First-principles data

crystal & space group & system & method & result & experimental value \\
\hline
Y$_2$CrO$_4$ & I4/mmm & double counting: following, kelvin: 600 & PBEsol+DMFT at 600 K, paramagnetic & gap of the paramagnet by DMFT 2.6 eV; paramagnet's largest lasting local moment along one axis by DMFT 3.8 μB; largest instantaneous local moment along one axis by DMFT 3.87 μB & - \\
ZrBr$_2$ & P6$_3$/mmc & - & r²SCAN+rVV10 & energy of formation -1.52 eV per atom & ZrBr2 (trigonal): formation enthalpy -1.398 eV/atom (298 K) \\
Th$_3$SbO$_6$ & R3m & - & r²SCAN+rVV10 & net moment 0.00 μB per atom & - \\
PbSnO$_2$ & Pmma & start: r²SCAN & GW (G0W0 from r²SCAN) & calculated band gap 1.31 eV & - \\
ReOs$_3$B & P$\bar{3}$m1 & - & r²SCAN & density 20.26 g/cm³; energy above competing phases 50 meV/atom; cohesive energy 7.75 eV/atom; states at Fermi level 0.48 per eV per atom & - \\
KCrO$_2$ & R$\bar{3}$m & - & HSE & largest atomic moment 2.49 μB; magnetisation 0.00 T; lead of parallel spins over the best other order -10 meV per magnetic atom & - \\
LuUCN & P4/mmm & - & r²SCAN & volume 14.5 Å³ per atom & - \\
Gd$_2$LuAlS$_6$ & P2$_1$/c & transition: Néel & r²SCAN fit to orders & Curie-Weiss temperature by the fit to orders -1 K; magnon bandwidth by the fit to orders 0.000 meV; magnon speed by the fit to orders 0.1 km/s & - \\
K$_2$AlF$_5$ & P4/mmm & - & r²SCAN & net moment 0.00 μB per atom & - \\
GdCoC & P4$_2$/mmc & - & r²SCAN & net moment 0.00 μB per atom & - \\
CuMnF5 & C2/c & - & r²SCAN+U+rVV10 & net moment 0.00 μB per atom & - \\
Na2Sb3F11 & C2/m & - & r²SCAN+rVV10 & volume 16.6 Å³ per atom & - \\
V$_3$P & Pm$\bar{3}$n & - & GGA-PBE & net moment 0.00 μB per atom & - \\
SrBr$_2$ & Pnnm & - & r²SCAN & volume 38.3 Å³ per atom & SrBr2 (P4/n): volume 32.08 Å³/atom (diffraction) \\
WO3 & R3c & - & r²SCAN+D4 & density 7.31 g/cm³; energy above competing phases 11 meV/atom & WO3 (P21/c): density 7.16 g/cm³ \\
Mn2Pd & I4/mmm & - & r²SCAN & density 8.05 g/cm³; energy above competing phases 21 meV/atom; cohesive energy 3.86 eV/atom; states at Fermi level 0.67 per eV per atom & - \\
LiNiCr$_4$S$_8$ & F$\bar{4}$3m & transition: Curie & r²SCAN linear response & Curie-Weiss temperature by linear response -112 K; magnon bandwidth by linear response 212 meV; spin-wave stiffness by linear response 440 meV Å² & - \\
Mn$_2$O(BO$_3$) & P2$_1$/c & - & r²SCAN+U & energy of formation -2.31 eV per atom & - \\
VPt2Zn & P4/mmm & - & r²SCAN & net moment 0.00 μB per atom & - \\
Sr$_2$AlPaO$_6$ & I4/m & - & r²SCAN & density 6.60 g/cm³; cohesive energy 6.53 eV/atom & - \\
U$_2$N$_2$Te & I4/mmm & - & r²SCAN & energy of formation -1.67 eV per atom & - \\
Ca$_2$BN$_2$Cl & Pnma & - & GGA-PBEsol & energy of formation -1.58 eV per atom & - \\
KBa2Al3Si3 & P-62m & - & r²SCAN & volume 27.9 Å³ per atom & - \\
Sr3MoO6 & P-31c & - & r²SCAN & volume 16.3 Å³ per atom & - \\
Zr3Ni2RhAl3 & P-62m & - & r²SCAN & bulk modulus 151 GPa & - \\
Tl2Cu2SnSe4 & Fmm2 & - & r²SCAN+rVV10 & volume 24.2 Å³ per atom & - \\
Co$_2$Mn$_2$OS$_3$ & C2 & transition: Curie & r²SCAN & energy of disordered spins above the order 85 meV per spin; share of their size that disordered spins keep 101 %; change of pressure as the spins disorder 1.4 GPa & - \\
KMg$_2$N$_2$ & C2/m & - & r²SCAN & density 2.50 g/cm³; energy above competing phases 331 meV/atom; cohesive energy 3.09 eV/atom; states at Fermi level 0.08 per eV per atom & - \\
NaCuSe & P4/nmm & - & HSEsol & energy of formation -0.77 eV per atom & - \\
PdSe6I2 & P-1 & - & rev-vdW-DF2 & volume 28.1 Å³ per atom & - \\
CaWO4 & I41/a & - & G0W0 with the Bethe-Salpeter equation (from r²SCAN) & calculated optical gap by G0W0 and the Bethe-Salpeter equation 5.08 eV; energy of the lowest direct exciton by G0W0 and the Bethe-Salpeter equation 5.08 eV; calculated binding energy of the exciton that the optical gap counts 1.49 eV & - \\
Cs3AcBr6 & R-3c & - & r²SCAN+rVV10 & net moment 0.00 μB per atom & - \\